Simulation summary

Calculations on Ni5Ta [Cmmm] with r²SCAN+rVV10 yield a cell volume per atom of 11.4 Å³/atom. With GGA-PBEsol, we obtain for SnSi6C [Pm] (remark: doubtful) a lowest optical-branch frequency at the BZ center (negative for an imaginary mode) of 47.30 cm⁻¹. With SCAN+rVV10, we obtain for cubic CdS [F-43m] a cell volume per atom of 25.0 Å³/atom. When it is measured, the volume is 24.81 Å³/atom (diffraction). With r²SCAN, we obtain for Ag2Te4VZn [I-4] a formation energy from the elements of -0.26 eV per atom. Calculations on Se3Ti2 [R-3c] with DFT-LDA yield a DOS near E_F (about ±0.2 eV) of 0.810 states/eV per atom. Calculations on AsCs2LiNa3P [Pm] with r²SCAN yield an ω_max(Γ) of the simulation cell of 305.1 cm⁻¹ and a ΔH_mix relative to Cs2Na3LiAs2 (Pm) and Cs2Na3LiP2 (Pm) of 2.515 meV atom⁻¹. With MS-B86bl, we obtain for AlGa2InSb4 [Amm2] a cell volume per atom of 30.9 Å³/atom. With HSE, we obtain for AlB2-type B2Zr ([1-100] axis strained uniaxially by -2.4%) a cell volume per atom of 10.0 Å³/atom. In the lab, unstrained B2Zr (P6/mmm) shows a volume of 10.18 Å³/atom (diffraction). With MACE-MPA-0 (machine-learned potential), we obtain for VNi5 [Cmmm] a G_VRH of 103.8 GPa, a VRH-averaged elastic modulus E of 267.9 GPa, a VRH Poisson's ratio of 0.291, a longitudinal acoustic velocity (polycrystalline average) of 6.416 km/s, a shear sound speed (polycrystalline) of 3.483 km/s and a Debye temperature from elastic constants of 518.0 K. Calculations on Ga2MgP4Si [I-42m] (lattice parameters set to MgGa2SiAs4 values) with r²SCAN yield a mean nearest-neighbour (NN) spacing of 2.399 Å and a P-site bond length averaged over the 4 nearest neighbours of 2.472 Å. Calculations on Sc4Se3S [Pm-3m] with DFT-LDA yield a G_VRH of 52.73 GPa, a VRH-averaged elastic modulus E of 135.2 GPa, a stiffness matrix element C11 of 248.3 GPa, a stiffness matrix element C12 of 30.92 GPa, a stiffness matrix element C44 of 30.99 GPa and a VRH Poisson's ratio of 0.282. Calculations on Al2Cd3Te6 [R3] with r²SCAN yield a cell volume per atom of 34.5 Å³/atom. With PET-OMat-S (machine-learned potential), we obtain for Cd4MgSe3Te2 [P1] a K_0 of 40 GPa. Calculations on AsTiZr [I4/mmm] (at a pressure of 15 GPa) with GGA-PBEsol (remark: without LO-TO splitting) yield a highest Γ-point phonon frequency of 391 cm⁻¹. With GGA-PBEsol, we obtain for inverse Heusler FeGaMn2 [F-43m] (under biaxial strain of -3% in the (001) plane) (remark: doubtful) a cell volume per atom of 11.3 Å³/atom. With HSE, we obtain for CoGeSi [P21/m] (remark: doubtful: it includes the strain energy of another functional's geometry) a formation energy from the elements of -0.01 eV per atom.